According to HSE06 hybrid DFT, HfZrCo2Ni2Zn2 (space group P-4m2) has a theoretical band gap of 0.00 eV.
According to r2SCAN meta-GGA, a (110)-oriented GaGe2Bi surface (space group I-42d) (10.6 Å film) has a theoretical band gap of 0.00 eV.
At the HSE06 hybrid DFT level, a (110)-oriented SrSn2Te3 surface (space group Pmc21) (12.1 Å film) shows a theoretical band gap of 1.49 eV.
According to DFT (PBEsol), ordered Rb0.5Li0.5Br (space group Immm) has a theoretical band gap of 4.14 eV.
According to HSE06+D3, a sheet of NiO2 (space group P63mc) (3 layers) has a theoretical band gap of 2.75 eV.
At the HSE06 hybrid DFT level, a (010)-oriented Pb4SnSe2Te3 surface (space group Cm) (6.7 Å film) shows a theoretical band gap of 0.88 eV.
According to r2SCAN meta-GGA, a (110)-oriented MoRh3Al2 surface (space group P4/mmm) (4.0 Å film) has a theoretical band gap of 0.00 eV.
According to HSE06 hybrid DFT, the (001) surface of Pd5Ag2 (space group C2/c) (7.1 Å film) has a theoretical band gap of 0.00 eV.
At the r2SCAN+rVV10 level, a (110)-oriented MgCu2SnSe4 surface (space group Pmn21) (10.6 Å film) shows a theoretical band gap of 0.90 eV.
According to HISS, Ca2PN3 (space group Cmce) has a theoretical band gap of 4.57 eV.
According to DFT (PBEsol), Co2Cu3Al2 (space group C2/m) has a theoretical band gap of 0.00 eV.
According to HSE06 hybrid DFT, Li5CuO4 (space group C2/m) (remark: doubtful: two programs disagree under PBEsol) has a theoretical band gap of 2.64 eV.
At the HSE06 hybrid DFT level, SrPdO3 (space group Cmcm) shows a theoretical band gap of 2.07 eV.
According to DFT (PBEsol), a (10-10)-oriented CaAgBi surface (space group P63mc) (4.2 Å film) has a theoretical band gap of 0.46 eV.
At the HSE12s level, the (110) surface of Cs2Pt2NiSe4 (space group Fmmm) (11.3 Å film) shows a theoretical band gap of 0.00 eV.
According to HSE06 hybrid DFT, TaPd2Cu (space group P4/mmm) has a theoretical band gap of 0.00 eV.
At the r2SCAN+D3(BJ)-ATM level, ordered In0.5Ga0.5O (space group R-3m) shows a theoretical band gap of 0.00 eV.
At the sX-LDA level, a (100)-oriented AgTlI2 surface (space group I4/mcm) (12.3 Å film) shows a theoretical band gap of 2.05 eV.
Experimentally, bulk VRu (CsCl type, Pm-3m) has a band gap of 0 eV (a metal, no gap). According to WC, a (110)-oriented CsCl-type VRu surface (6.3 Å film) has a theoretical band gap of 0.00 eV.
When bulk ThIrSi3 (tI10, I4mm) is measured, the band gap is 0 eV (a metal, no gap). At the HSEsol level, the (100) surface of ThIrSi3 (space group I4mm) (4.2 Å film) shows a theoretical band gap of 0.00 eV.
At the r2SCAN meta-GGA level, a (10-10)-oriented YNi2In surface (space group P63/mmc) (7.5 Å film) shows a theoretical band gap of 0.00 eV.
According to DFT-LDA, Cd6S5Se (space group Cm) has a theoretical band gap of 0.85 eV.
At the HSE12s+SOC level, a (101)-oriented YNi2Cu4 surface (space group I4/mmm) (11.3 Å film) shows a theoretical band gap of 0.00 eV.
According to DFT (PBEsol), thortveitite-type Sc2Ge2O7 has a theoretical band gap of 4.31 eV.
At the r2SCAN meta-GGA level, a (110)-oriented Ti3Ru surface (space group P4/mmm) (8.6 Å film) shows a theoretical band gap of 0.00 eV.
According to r2SCAN+rVV10, a (010)-oriented LaCrS3 surface (space group Pnma) (3.8 Å film) has a theoretical band gap of 0.48 eV.
According to DFT (PBEsol), TaAg (space group Pm-3m) has a theoretical band gap of 0.00 eV.
At the DFT (PBEsol) level, the (100) surface of FrNa2AsS4 (space group I-42m) (7.2 Å film) shows a theoretical band gap of 2.24 eV.
When ZnO2 (Pa-3) is measured, the band gap is 4.6 eV (nanostructure, optical absorption). According to HSE06 hybrid DFT, a (001)-oriented ZnO2 surface (space group Pa-3) (7.3 Å film) has a theoretical band gap of 3.81 eV.
According to HSE12s, the (11-20) surface of Mo2CoNiSi2 (space group R3m) (3.9 Å film) has a theoretical band gap of 0.00 eV.
At the HSE06 hybrid DFT level, a (110)-oriented CsNa2Bi surface (space group Fm-3m) (8.6 Å film) (remark: doubtful: the gap is so narrow that the bands may be crossed or inverted) shows a theoretical band gap of 0.06 eV.
According to HSE06 hybrid DFT, rock-salt LuS has a theoretical band gap of 0.00 eV.